crystal	symmetry	system	functional	remark	result	measured
cubic Ba₂IrZnO₆	Fm3̄m	-	GGA-PBEsol	not the ground state	bulk modulus 141 GPa	-
rhombohedral ordered Mg₀.₆Zn₀.₄O	R3̄m	under biaxial strain of -0.8% in the (0001) plane	GGA-PBEsol	-	lowest optical phonon at the zone centre (negative if imaginary) 92.89 cm⁻¹; mean lattice thermal conductivity at 300 K 10.72 W/(m K); lattice thermal conductivity across the c axis at 300 K 12.55 W/(m K); lattice thermal conductivity along the c axis at 300 K 7.049 W/(m K); mean lattice thermal conductivity at 300 K with a single isotope of each element 11.02 W/(m K)	-
rutile IrO₂	-	+2.25% shear deformation between [100] and [001]	MACE-MPA-0 (machine-learned potential)	-	energy relative to the unstrained cell 1.750 meV/atom; shear stress 2.247 GPa	-
cubic NaAu₃SnTe₄	P4̄3m	-	SevenNet-l3i5 (machine-learned potential)	without LO-TO splitting	top optical phonon 172 cm⁻¹	-
scrutinyite (PbO₂)	-	-	r²SCAN	-	energy of formation -0.97 eV per atom	formation enthalpy -63.2 kcal/mol, or -0.914 eV/atom (α, 298 K)
monoclinic Au₃Ag₂	C2/m	-	rVV10	-	calculated band gap 0.00 eV	-
hexagonal Ti₆Al₂P	P6̄2m	-	PET-OMat-S (machine-learned potential)	-	elastic constant C44 77.41 GPa; Poisson's ratio (Hill average) 0.290; longitudinal speed of sound in a polycrystal 6.869 km/s; transverse speed of sound in a polycrystal 3.732 km/s; elastic Debye temperature 488.4 K	-
monoclinic ordered NaLiZnSe₀.₅S₁.₅	Cm	-	HSE	doubtful	hole mass (harmonic mean over directions) 0.768 m_e	-
tetragonal AgInTe₂	I4̄2d	under biaxial strain of -0.8% in the (100) plane	TASK	-	calculated smallest direct gap 1.075 eV	unstrained AgInTe2 (I-42d): smallest direct gap 1.12 eV (300 K, absorption)
Ge3Si	P-4m2	at 8 GPa	GGA-PBEsol	-	lattice constant a 3.865 Å; lattice constant c 5.447 Å; density 5.021 g/cm³; mean distance to the nearest neighbour 2.355 Å; shortest distance from Ge to its first shell of neighbours 2.346 Å; longest distance from Ge to its first shell of neighbours 2.382 Å	-
orthorhombic Zn₃Se₂Te	Imm2	-	HLE16	-	mean electronic relative permittivity 5.577; long-wavelength refractive index (mean over directions) 2.361	-
AuIn3	Pmm2	-	LDA	-	density of states within about 0.2 eV of the Fermi level 0.418 states/eV per atom; mean Fermi velocity 12.52 10⁵ m/s	-
monoclinic Y₂CuAgSn	Pm	-	optB86b-vdW	doubtful: it includes the strain energy of another functional's geometry	energy of mixing from Y2Cu2Sn and Y2Ag2Sn in the Cmmm structure 12.56 meV/atom	-
orthorhombic Mo₂WTiSi₄	Pmm2	-	MACE-MPA-0 (machine-learned potential)	doubtful: it relaxed to a cell whose proportions differ from the given one's by over 8%; without LO-TO splitting	top optical phonon 348 cm⁻¹	-
alpha-N	Pa-3	at 4.5 GPa	rev-vdW-DF2	without LO-TO splitting	top optical phonon 2342 cm⁻¹	N2 (Pa-3) at ambient pressure: highest zone-centre phonon 2328 cm⁻¹ (Raman)
tetragonal TlHSe	I4mm	-	vdW-DF2	-	mean electron mass 0.66 electron masses	-